DFT results

formula	symmetry	case	method	remark	result	experimental value
Nb2MoGe6	C222	(001) surface, 6.7 Å film	HSE06	-	density of states within about 0.2 eV of the Fermi level 0.644 states/eV per atom	-
(10-10)-oriented Ta3Nb3Pt2 surface	#155	film 10.5 angstroms in thickness	PBEsol	-	density of states within about 0.2 eV of the Fermi level 1.024 states/eV per atom	-
(001)-oriented AuZn surface	#198	film 10.0 angstroms in thickness	PBEsol	-	density of states within about 0.2 eV of the Fermi level 0.299 states/eV per atom	-
FeAl (iron monoaluminide)	#74	-	LDA	-	density of states within about 0.2 eV of the Fermi level 0.909 states/eV per atom; mean Fermi velocity 2.664 10⁵ m/s; spin polarisation near the Fermi level -41.98 %; largest spin moment on one atom 1.757 μB	FeAl (Pm-3m): ordered moment 0 μB (for Fe)
LiCu2Si	#225	-	r²SCAN	-	density of states within about 0.2 eV of the Fermi level 0.214 states/eV per atom; mean Fermi velocity 11.05 10⁵ m/s	-
(110)-oriented In2GeSTe2 surface	#107	film 8.9 angstroms in thickness	HSE06	doubtful: the cell's symmetry or starting geometry may have kept it from a lower structure	density of states within about 0.2 eV of the Fermi level 0.323 states/eV per atom	-
SrRhPdP2	#119	-	PBEsol	-	density of states within about 0.2 eV of the Fermi level 0.629 states/eV per atom; shear modulus (Hill average) 31.78 GPa; Young's modulus (Hill average) 87.80 GPa; elastic constant C11 187.6 GPa; elastic constant C12 70.09 GPa; elastic constant C13 96.93 GPa	-
(110)-oriented Ca5RhPd4 surface	#123	film 5.0 angstroms in thickness	r2SCAN+SOC	-	density of states within about 0.2 eV of the Fermi level 0.431 states/eV per atom	-
(100)-oriented CaCuPtGe2 surface	#119	film 8.4 angstroms in thickness	HSE12+SOC	-	density of states within about 0.2 eV of the Fermi level 0.304 states/eV per atom	-
B2 OsAl	-	-	EV93	-	density of states within about 0.2 eV of the Fermi level 0.641 states/eV per atom; mean Fermi velocity 7.004 10⁵ m/s	-
CaLa2Cu2O6	I4/mmm	(101) surface, 7.4 Å film	HSEsol	-	density of states within about 0.2 eV of the Fermi level 0.349 states/eV per atom	-
(110)-oriented Ru2RhNi2Al5 surface	#99	film 8.4 angstroms in thickness	PBEsol	-	density of states within about 0.2 eV of the Fermi level 0.621 states/eV per atom	-
(010)-oriented Mg2NiGa3 surface	#63	film 4.2 angstroms in thickness	HSE06	doubtful	density of states within about 0.2 eV of the Fermi level 0.406 states/eV per atom	-
(10-10)-oriented CaAg2Ga surface	#166	film 5.2 angstroms in thickness	LDA	doubtful	density of states within about 0.2 eV of the Fermi level 0.515 states/eV per atom	-
(110)-oriented RuPdP surface	#216	film 7.8 angstroms in thickness	PBEsol	-	density of states within about 0.2 eV of the Fermi level 0.575 states/eV per atom	-
(110)-oriented SrPtIn4 surface	#63	film 4.4 angstroms in thickness	HSE06	-	density of states within about 0.2 eV of the Fermi level 0.578 states/eV per atom	-
SnSi8C	R3m	(11-20) surface, 5.6 Å film	PBEsol	-	density of states within about 0.2 eV of the Fermi level 0.130 states/eV per atom	-
(100)-oriented Ti2Ni2Sn surface	#136	film 13.5 angstroms in thickness	HSE06	-	density of states within about 0.2 eV of the Fermi level 0.416 states/eV per atom	-
CrB-type SrGe	Cmcm	-	vdW-DF3-opt2	-	density of states within about 0.2 eV of the Fermi level 0.381 states/eV per atom; mean Fermi velocity 4.303 10⁵ m/s	-
(010)-oriented HfAu5 surface	#12	film 7.9 angstroms in thickness	HSE06	doubtful	density of states within about 0.2 eV of the Fermi level 0.332 states/eV per atom	-
Mg2Ge (magnesium germanide)	#189	(10-10)-oriented surface, film 18.5 angstroms in thickness	HSE06	-	density of states within about 0.2 eV of the Fermi level 0.144 states/eV per atom	-
SrMgAuAg	R3m	-	v2-sregTM	-	density of states within about 0.2 eV of the Fermi level 0.462 states/eV per atom; mean Fermi velocity 7.413 10⁵ m/s	-
(110)-oriented L21 TaNi2Ga surface	-	film 10.4 angstroms in thickness	r²SCAN	-	density of states within about 0.2 eV of the Fermi level 0.614 states/eV per atom	-
(110)-oriented Pt3Zn2 surface	#123	film 7.9 angstroms in thickness	LDA	-	density of states within about 0.2 eV of the Fermi level 0.549 states/eV per atom	-